First-principles data

Ga₈Cu₃W₂ (space group I4̄3d, cubic) | r2SCAN | electric field gradient V_zz at W: -2.32 ×10²¹ V/m² | electric field gradient asymmetry η at the tungsten nucleus: 0.00 | electric field gradient V_zz at Cu: -7.05 ×10²¹ V/m² | electric field gradient asymmetry η at the copper nucleus: 0.07 | magnitude of the Cu quadrupole coupling constant: 37.5 MHz | max. NQR freq. (Cu): 18.8 MHz
Cu₃SrSi (space group P4/nmm, tetragonal) | r2SCAN | reflectance at a wavelength of 450 nm: 53 % | reflectance at a wavelength of 550 nm: 60 % | reflectance at a wavelength of 633 nm: 61 % | reflectance at a wavelength of 650 nm: 60 %
CaB₉N (space group R3̄m, rhombohedral) | r2SCAN | electric field gradient V_zz at Ca: -3.63 ×10²¹ V/m² | electric field gradient asymmetry η at the calcium nucleus: 0.00 | magnitude of the Ca quadrupole coupling constant: 3.58 MHz | max. NQR freq. (Ca): 0.768 MHz | electric field gradient V_zz at N: -6.80 ×10²¹ V/m² | electric field gradient asymmetry η at the nitrogen nucleus: 0.00
GaPt₂La (space group Pnma, orthorhombic) | r2SCAN | mean net atomic charge of La from Bader analysis: 1.70 e | mean net atomic charge of Pt from Bader analysis: -1.15 e | mean net atomic charge of Ga from Bader analysis: 0.60 e
Ag2FeI4 (space group I-42m) | r²SCAN+U+rVV10 | maximum sphere-projected spin moment: 3.60 μ_B
Sn₆Au₂Ir (space group Immm, orthorhombic) | r2SCAN | mean net atomic charge of Ir from Bader analysis: -1.29 e | mean net atomic charge of Au from Bader analysis: -1.01 e | mean net atomic charge of Sn from Bader analysis: 0.55 e
InTi₄AsN₂ (space group P6̄m2, hexagonal) | r2SCAN | DOS at E_F: 0.47 per eV per atom
Sn₄Ti₃Zr₂ (space group P2₁/c, monoclinic) | r2SCAN | DOS at E_F: 0.70 per eV per atom
aluminum trifluoride (space group Pm3̄m, cubic) | r2SCAN | hydrostatic pressure coefficient of the energy gap: 53.8 meV/GPa | calculated band gap volume deformation potential: -7.33 eV | calculated change in the smallest direct energy gap per unit volumetric strain: -8.25 eV | B: 136 GPa; vs measured: AlF3 (R-3c): bulk modulus 53.06 GPa (powder, 295 K, diamond-anvil X-ray diffraction)
Zr2Rh4Pt2B (space group I4/mmm) | r2SCAN | modulus of rigidity: 94.0 GPa | tensile modulus: 249 GPa | Poisson ratio (ν): 0.33 | density: 12.5 g/cc | B: 239 GPa | A^U: 0.08
PdRhTiGe (space group I4̄m2, tetragonal) | r2SCAN | E_form: -0.68 eV/atom
As₃Cl₁₁ (space group Cm, monoclinic) | r²SCAN+rVV10 shifted to the HSE06 gap | static refractive index n(0): 1.77 | optical permittivity ε_opt: 3.12 | 589 nm refractive index: 1.80 | double refraction at long wavelengths: 0.167 | birefringence at a wavelength of 589 nm: 0.184 | ν_d: 28
TaNiTe5 (space group Cmcm) | r²SCAN+rVV10 | CIE 1976 lightness: 72 | color coordinate a*: 2 | b* value: 7 | chroma in the CIE L*a*b* colour space: 7
ordered Cs₀.₅Rb₀.₅YbP (space group P4mm, tetragonal) | r²SCAN+rVV10 | number of 5p electrons per cesium atom in filled states: 5.9 | occupied Cs 5p band center relative to the valence band maximum: -10.96 eV | number of 4p electrons per rubidium atom in filled states: 5.9 | occupied Rb 4p band center relative to the valence band maximum: -13.70 eV | number of 5d electrons per ytterbium atom in filled states: 1.6 | number of 4f electrons per ytterbium atom in filled states: 13.8
ScSr₂LiB₄O₁₀ (space group P2₁/c, monoclinic) | r²SCAN shifted to the HSE06 gap | static refractive index n(0): 1.69 | optical permittivity ε_opt: 2.86 | 589 nm refractive index: 1.71 | double refraction at long wavelengths: 0.074 | birefringence at a wavelength of 589 nm: 0.077 | ν_d: 64
Mg₅Sb₃ (space group Cm, monoclinic) | HSE06 | calculated energy band gap: 0.81 eV